Simulation summary

Formula; Space group; Case; Functional; Average volume per atom [Å³ per atom]; experiment
Sr2RuTaO6; P4/mmm, tetragonal; -; SevenNet-l3i5 (machine-learned potential); 13; -
MnCo2NiAl4; Pmmm, orthorhombic; P4/mmm-type ordering; SevenNet-l3i5 (machine-learned potential); 12; -
NiGa2S2Se2; C2, monoclinic; -; SevenNet-l3i5 (machine-learned potential); 22; -
W2MoSi6; C2/m; -3% biaxial strain in the (001) plane; GGA-PBE; 13; -
TiPd2Zn; P4/mmm, tetragonal; -; RPBE; 16; -
La3GdO4Cl4; Pmm2; -; PBE+U; 19; -
AgCu2Sb; P3m1; -; GGA-PBE; 18; -
ZrTa; Cmmm, orthorhombic; -; EAM (force field); 20; -
Ga4Sb3P; P-43m; -; GGA-PBEsol; 26; -
GeBi2S2Te2; R3m, rhombohedral; at 1.5 GPa; DFT-LDA; 25; -
HfTi3N4; Cmmm; -; GFN1-xTB (tight binding); 9; -
cubic lead zirconate; -; -; GGA-PBEsol; 14; PbZrO3 (Pbam): volume = 14.27 Å³/atom (100 K, diffraction)
Co2Cu2Al; I4/mmm, tetragonal; -; GGA-PBE; 12; -
willemite-II silicon nitride; -; at 8 GPa; SevenNet-0 (machine-learned potential); 9; Si3N4 (P63/m) at ambient pressure: volume = 10.39 Å³/atom (200 K, diffraction)
Ni (nickel); P6_3/mmc, hexagonal; -; r²SCAN; 11; Ni (Fm-3m): volume = 10.94 Å³/atom (293 K, diffraction)
ZnSnO2; P4/nmm, tetragonal; -; rev-vdW-DF2; 17; -
ZnNS3; C2/m, monoclinic; -; PBE+D3(BJ); 17; -
SrB6 (strontium hexaboride); Pm-3m, cubic; -; AM05; 10; -
SnSi11; C222; at 3 GPa; r²SCAN; 16; -
rhombohedral barium titanate; R3m, rhombohedral; +1.2% isotropic strain within the (0001) plane; GGA-PBE; 14; unstrained BaTiO3 (R3m): volume = 12.84 Å³/atom (diffraction)
NbMoW2S4Se4; P-6m2, hexagonal; -; GFN1-xTB (tight binding); 18; -
Fe3Co2Pt7; P-4m2, tetragonal; -; MACE-MPA-0 (machine-learned potential); 14; -
Mg6AuPd; P4/mmm; -; EAM (force field); 20; -
ordered Ta0.5Nb0.5W; Pmmm, orthorhombic; -; r²SCAN; 17; -
BaSrNb2O6; P4/mmm, tetragonal; at 3 GPa; GGA-PBE; 14; -
monoclinic hafnium oxide; P2_1/c, monoclinic; -; DFT-LDA; 11; volume = 11.53 Å³/atom (diffraction)
IrCuAl; C2/m, monoclinic; at 8 GPa; GGA-PBE; 13; -
Hf3V3C4; P3m1; -; r²SCAN; 13; -
Sr2RuSnO6; P4/mmm, tetragonal; at 5 GPa; r²SCAN; 13; -
RuCoSi4; P4/mmm; at 4 GPa; DFT-LDA; 13; -
CsPbBr2I; P4/mmm, tetragonal; -0.8% isotropic strain within the (100) plane; PET-OMat-S (machine-learned potential); 46; -
PbCaZrSnO6; F-43m; -; vdW-DF-C09; 14; -